Calculated properties

## CuAu-ordered copper indium sulfide in #115, (100) in-plane biaxial strain of +1%
MACE-MPA-0 (machine-learned potential) results
remark: without LO-TO splitting
highest-frequency Γ mode without LO–TO splitting: 279 cm⁻¹
experiment: unstrained CuInS2 (I-42d): highest zone-centre phonon 328 cm⁻¹ (infrared spectroscopy)

## intermetallic NbZr2 in #191, with the lattice vectors of HfZr2
SevenNet-0 (machine-learned potential) results
remark: without LO-TO splitting
highest-frequency Γ mode without LO–TO splitting: 148 cm⁻¹

## double perovskite tricalcium tungstate, +2.25% shear deformation between [100] and [010]
DFT (PBEsol) results
remark: without LO-TO splitting
highest-frequency Γ mode without LO–TO splitting: 800 cm⁻¹
experiment: unstrained Ca3WO6 (P21/c): highest zone-centre phonon 811 cm⁻¹ (powder, Raman)

## intermetallic Rh2Ni3 in #71, (100) in-plane biaxial strain of -1.5%
DFT (PBEsol) results
remark: without LO-TO splitting
highest-frequency Γ mode without LO–TO splitting: 274 cm⁻¹

## RbLaO2 in R3m
PET-MAD-S 1.6 (machine-learned potential) results
remark: without LO-TO splitting
highest-frequency Γ mode without LO–TO splitting: 416 cm⁻¹

## vanadium platinum nitride V3PtN in #221
rVV10 results
remark: without LO-TO splitting
highest-frequency Γ mode without LO–TO splitting: 683 cm⁻¹

## calcium strontium tin oxide Ca2SrSn2O7 in #139
r2SCAN+D3(BJ) results
remark: without LO-TO splitting
highest-frequency Γ mode without LO–TO splitting: 749 cm⁻¹

## Al2B2N2SbAs in #8
DFT (r2SCAN) results
remark: without LO-TO splitting
highest-frequency Γ mode without LO–TO splitting: 815 cm⁻¹

## ordered Ta0.5Nb0.5N in #51
DFT (PBEsol) results
remark: without LO-TO splitting
highest-frequency Γ mode without LO–TO splitting: 668 cm⁻¹

## LaSc2Al3 in P4/mmm
DFT (PBEsol) results
remark: without LO-TO splitting
highest-frequency Γ mode without LO–TO splitting: 276 cm⁻¹

## Hg2SiGeP4 in I-4
DFT (r2SCAN) results
remark: without LO-TO splitting
highest-frequency Γ mode without LO–TO splitting: 459 cm⁻¹

## magnesium mercury zinc telluride Mg4HgZnTe6 in #156
B3LYP results
remark: without LO-TO splitting
highest-frequency Γ mode without LO–TO splitting: 271 cm⁻¹

## ruthenium(VIII) oxide (RuO4) in #121, at 1.5 GPa
rVV10 results
remark: without LO-TO splitting
highest-frequency Γ mode without LO–TO splitting: 915 cm⁻¹

## Ga2Al4P3As3 in #156
GFN1-xTB (tight binding) results
remark: without LO-TO splitting
highest-frequency Γ mode without LO–TO splitting: 425 cm⁻¹

## ordered Hg0.75Zn0.25S0.5Te0.5 in #25, (001) in-plane biaxial strain of +2.4%
DFT (LDA) results
remark: without LO-TO splitting
highest-frequency Γ mode without LO–TO splitting: 253 cm⁻¹

## TaRhPt2 in P4/mmm
DFT (PBEsol) results
remark: without LO-TO splitting
highest-frequency Γ mode without LO–TO splitting: 201 cm⁻¹

## Zr4N in Cmmm
DFT (r2SCAN) results
remark: without LO-TO splitting
highest-frequency Γ mode without LO–TO splitting: 508 cm⁻¹

## ScPtCoIn in F-43m
GAM results
remark: without LO-TO splitting
highest-frequency Γ mode without LO–TO splitting: 247 cm⁻¹

## L12 TiCo3 in #221, -3.6% biaxial (111) strain at constant perpendicular cell length
MACE-MPA-0 (machine-learned potential) results
remark: without LO-TO splitting
highest-frequency Γ mode without LO–TO splitting: 326 cm⁻¹

## AgYTe2 in R3m
hybrid DFT (HSE06) results
remark: without LO-TO splitting
highest-frequency Γ mode without LO–TO splitting: 213 cm⁻¹

## Ge2N2O in #36, -1% uniaxial deformation along [010]
DFT (r2SCAN) results
remark: without LO-TO splitting
highest-frequency Γ mode without LO–TO splitting: 912 cm⁻¹

## aluminum tin oxide AlSnO3 in #162
DFT (PBEsol) results
remark: without LO-TO splitting
highest-frequency Γ mode without LO–TO splitting: 738 cm⁻¹

## copper tin bromide Cu2SnBr6 in #148
HSE06+D3 results
remark: without LO-TO splitting
highest-frequency Γ mode without LO–TO splitting: 211 cm⁻¹

## intermetallic TaNb2Al in #123
DFT (PBEsol) results
remark: without LO-TO splitting
highest-frequency Γ mode without LO–TO splitting: 307 cm⁻¹

## tin lead germanide SnPbGe2 in #26
DFT (PBEsol) results
remark: without LO-TO splitting
highest-frequency Γ mode without LO–TO splitting: 220 cm⁻¹

## HfIrAg2 in P4/mmm
PET-OMAD-S (machine-learned potential) results
remark: without LO-TO splitting
highest-frequency Γ mode without LO–TO splitting: 196 cm⁻¹

## Mg2AsI in #160
MACE-MPA-0 (machine-learned potential) results
remark: without LO-TO splitting
highest-frequency Γ mode without LO–TO splitting: 274 cm⁻¹

## LaFeF6 in Fm-3m, -1.6% biaxial strain in the (110) plane
CAM-B3LYP results
remark: without LO-TO splitting
highest-frequency Γ mode without LO–TO splitting: 636 cm⁻¹

## RbKCd2As2 in P-3m1
BEEF-vdW results
remark: without LO-TO splitting
highest-frequency Γ mode without LO–TO splitting: 166 cm⁻¹

## ordered In0.25Al0.75Sb0.5As0.5 in #160
PET-OMAD-S (machine-learned potential) results
remark: without LO-TO splitting
highest-frequency Γ mode without LO–TO splitting: 353 cm⁻¹

## Pb2MgN6C6O6 in R-3
hybrid DFT (HSE06) results
remark: without LO-TO splitting
highest-frequency Γ mode without LO–TO splitting: 1588 cm⁻¹

## LaInSe2 in R3m
rVV10 results
remark: without LO-TO splitting
highest-frequency Γ mode without LO–TO splitting: 147 cm⁻¹